How well do first-principles methods describe C30H16N9 (P-1)?

Volume: calculated: r2SCAN+D3(BJ) 11.14 Å³/atom; BEEF-vdW 12.52 Å³/atom; HSE06+D3(BJ) 11.39 Å³/atom; rVV10 11.13 Å³/atom | expt.: 11.43 Å³/atom (100 K, diffraction)